Computed values

Br6 Sb1 Sn1 Tl1 (P312) / r²SCAN / atomic volume: 38.2 Å³/atom
Cr3Si-type Mo3Pt / MEAM (force field) / atomic volume: 14.6 Å³/atom; vs measured: volume 15.50 Å³/atom (diffraction)